Computed values

Within PBE, niobium iron antimonide half-Heusler is found to have a net magnetization of 0.00 μB/atom.
hcp cobalt was studied in OFR2, where its net magnetization equals 1.62 μB/atom. Experiment gives it a saturation moment per atom of 1.72 μB (bulk).
Heusler Pd₂TiIn was studied in optB86b-vdW, where its net magnetization equals 0.00 μB/atom.
NaYbP2S6 [P-1] was studied in PBE0, where its net magnetization equals 0.10 μB/atom.
Within revPBE+D3, KV4O10 [Cmcm] (remark: in its own antiferromagnetic order) is found to have a net magnetization of 0.00 μB/atom.
Within HSEsol, rocksalt europium telluride (remark: in its own antiferromagnetic order) is found to have a net magnetization of 0.00 μB/atom.
Within revTPSS, cubic Laves phase LaRu₂ is found to have a net magnetization of 0.00 μB/atom.
Within optB88-vdW, Tl₂CeP₂S₇ [P2₁/c, monoclinic] is found to have a net magnetization of 0.08 μB/atom.
Within RPBE, K₂EuSiSe₅ [P2₁/c, monoclinic] is found to have a net magnetization of 0.78 μB/atom.
triphylite (lithium iron phosphate) was studied in MS2 (remark: in its own antiferromagnetic order), where its net magnetization equals 0.00 μB/atom. As measured, LiFePO4 (Pnma) has a saturation moment per atom of 0.6286 μB (orthorhombic olivine, single crystal, in a saturating field, 5 K, pulsed-field magnetization).
β-triniobium octabromide was studied in r2SCAN0 (remark: in its own antiferromagnetic order), where its net magnetization equals 0.00 μB/atom.
BaEu₂ZnO₅ [Pnma, orthorhombic] was studied in r²SCAN, where its net magnetization equals 1.33 μB/atom.